Calculated properties

crystal  space group  expt.  functional  remark  volume per atom [A^3/atom]
LaTeO  Cmce  -  DFT (PBEsol)  -  23
LaPSe  Pnma  -  DFT (PBEsol)  -  23
Mo3S4Te2  Cm  -  r2SCAN+rVV10  -  20
hcp In  P6_3/mmc  In (I4/mmm): volume = 26.14 Å³/atom (diffraction)  DFT (PBEsol)  -  26
CoPdNi2  P4/mmm  -  DFT (PBEsol)  -  12
Cr3Pt5  Cmmm  -  PET-OMat-S (machine-learned potential)  -  15
Co2FeAl  I4/mmm  -  DFT (PBEsol)  -  11
Ba2SnO4  Ama2  Ba2SnO4 (I4/mmm): volume = 16.17 Å³/atom (diffraction)  rigid-ion Morse (force field)  doubtful: it relaxed to a cell whose proportions differ from the given one's by over 8%  20
Ir4As4Te3Se  R3  -  hybrid DFT (HSE06)  -  19
Pt2TeSe3  Pmc2_1  -  PET-OMAD-S (machine-learned potential)  -  21
CaBi2O4  C2/m  -  SevenNet-0 (machine-learned potential)  -  18
Hf2Ni2BiSb  C2/m  -  r2SCAN+D3(BJ)  -  21